Computed values

| crystal | space group | system | lab value | functional | volume per atom [Å3/atom] |
|---|---|---|---|---|---|
| PdAuIn2 | Immm, #71 | - | - | optPBE-vdW | 19.8 |
| ordered Hg0.75Zn0.25S | I-42m, #121 | - | - | r2SCAN | 24.2 |
| LiHSe (lithium hydroselenide) | Ama2, #40 | - | - | r²SCAN+D4 | 18.0 |
| BeTe | P42/mnm | at 2 GPa | - | LDA | 21.8 |
| YPSe4 | P-1, #2 | under an applied pressure of 0.5 GPa | - | HSE06+D3 | 26.8 |
| Ba2LaNbO6 | C2/m | - | volume 16.10 Å³/atom (diffraction) | vdW-DF-C09 | 16.0 |
| InGa2B2As5 | R3m, #160 | under an applied pressure of 1.5 GPa | - | HSE06 | 19.7 |
| GaBAs2 | P-4m2, #115 | under an applied pressure of 6 GPa | - | PET-OMAD-S+D3(BJ) (machine-learned potential) | 16.4 |